Simulation summary

Crystal  Symmetry  System  Functional  Remark  Result  experiment
YbAl$_2$Ge$_2$  P-3m1  -  r²SCAN  -  cell volume per atom 21 Å³/atom  volume = 21.34 Å³/atom (293 K, diffraction)
Al$_5$As$_3$S$_3$  Pmm2  -  HSE  -  calculated E$_{gap}$ 2.2 eV  -
ordered Sn$_{0.5}$Ge$_{0.25}$Si$_{0.25}$  I-42d  Zr dopant on a Sn site  the study of a defect (r2SCAN, against HSE06's band edges)  -  defect formation enthalpy at mid-gap E$_F$ under the growth conditions most favourable to the defect 2.84 eV  -
MgNi$_7$Ge$_{12}$O$_{32}$  Cm  -  r2SCAN+U  -  cell volume per atom 10 Å³/atom  -
PZT 60/40 (Pb$_5$Zr$_3$Ti$_2$O$_{15}$)  Cm  N dopant on an O site  r2SCAN, against HSE06's band edges  -  classical barrier for nonradiative carrier capture 0.76 eV; acceptor-related emission peak energy 1.77 eV  -
Tl2Pb2Te3  C2/c  (111) surface  r2SCAN+rVV10  -  γ$_{surf}$ 0.3 J m⁻²  -
Fe3Zn4  I4/mmm  -  r²SCAN  -  cell volume per atom 13 Å³/atom  -
Pr2CoGa4Si2  I4/mmm  -  r²SCAN  -  bulk elastic modulus 88 GPa  -
Zr2Te  Pnma  (301) surface  r²SCAN  -  work function 3.8 eV  -
K8SrPb3Cl16  C2/m  -  r2SCAN+rVV10  -  bulk elastic modulus 21 GPa  -
BiAsTeSe2  R3m  -  rev-vdW-DF2  -  density ρ 6.83 g/cm3; E$_{hull}$ (compound itself excluded from the hull) 5 meV/atom  -
CsCuSe$_4$  P2$_1$2$_1$2$_1$  (001) face  r²SCAN  -  γ$_{surf}$ 0.1 J m⁻²  -
Mg3NiRh2  Cmmm  -  r²SCAN  -  formation energy from the elements -0.4 eV atom⁻¹  -
HfTaRe$_2$  Fm-3m  (110) face  BEEF-vdW, on RPBE's structures  -  BEEF-vdW hydrogen adsorption energy E$_{ads}$ -0.94 eV  -
Zr$_3$Fe$_2$Si$_3$  Cmcm  -  r²SCAN  -  shear modulus 94 GPa; Young's modulus of elasticity 233 GPa  -
BaMg2F6  Pnma  (201) surface  r²SCAN  -  ionization potential 7.6 eV  -
Cu$_2$Al$_2$TeS$_3$  C2  -  r2SCAN+rVV10  -  formation energy from the elements -0.8 eV atom⁻¹  -
Sr3Pt2Zn3  Cmcm  (170) surface  r²SCAN  -  work function 2.6 eV  -
LiScSi$_2$O$_6$ pyroxene  C2/c  -  DD-r2SCANH  -  calculated E$_{gap}$ 9.2 eV  -
SrFe$_2$AsP  I4mm  (001) face  RPBE  -  DFT (RPBE) adsorption energy for N* 0.41 eV  -
La$_{27}$CrIr$_{17}$  P1  -  r²SCAN  -  density ρ 9.67 g/cm3; E$_{hull}$ (compound itself excluded from the hull) 43 meV/atom; cohesive energy E$_c$ 5.80 eV atom⁻¹; DOS at E$_F$ 0.76 per eV per atom  -
GaRhF$_6$  R-3  -  r2SCAN0  -  formation energy from the elements -2.5 eV atom⁻¹  -
BaAuSn$_3$  I4mm  -  r²SCAN  -  shear modulus 22 GPa; Young's modulus of elasticity 59 GPa  -
ordered Cd$_{0.75}$Zn$_{0.25}$Te  I-42m  -  r²SCAN  -  magnetization M 0.0 μB per atom  -
CuTl$_2$As  Cmcm  (100) face, slab: large  r²SCAN  -  O adsorption energy (r2SCAN) 0.907 eV; r²SCAN adsorption energy of OOH 4.02 eV; ΔE(O*) − ΔE(OOH*) computed with r2SCAN -3.11 eV  -
ilmenite-type CoMnO$_3$  -  neutral missing O atom  r²SCAN  -  vacancy-induced Δμ$_{tot}$ 2 μB  -
CuInSeS  Cc  (110) face  HSE06, as a correction to r2SCAN  -  HSE06 ionisation potential (IP) for the lowest-energy facet 5.77 eV; EA (HSE06) 4.70 eV  -
Sr$_2$MnAs$_2$  Cmc2$_1$  elements: metals  r²SCAN  -  lowest antisite pair formation energy 2.17 eV  -
Ta$_2$CTe$_2$  P-3m1  -  DFT-LDA  -  bulk elastic modulus 71 GPa  -
MgSi  P21/m  dilute Cr solute  r²SCAN  -  E$_{sol}$(Cr) 0.25 eV; solution energy of Cr at the solubility limit 1.05 eV; volume change per Cr solute atom -7.1 Å³  -
Ga$_4$SnSb$_2$Se  I-42m  (101) face  r²SCAN  -  γ$_{surf}$ 0.6 J m⁻²  -
Ta$_4$W$_2$Mo$_3$  P-3m1  (11-20) face  r²SCAN  on (11−20), O next to Mo and Ta, H to Mo, Ta and W  adsorption energy ΔE$_{ads}$ of H$_2$O dissociated into neighboring fragments, calculated with r2SCAN -2.73 eV  -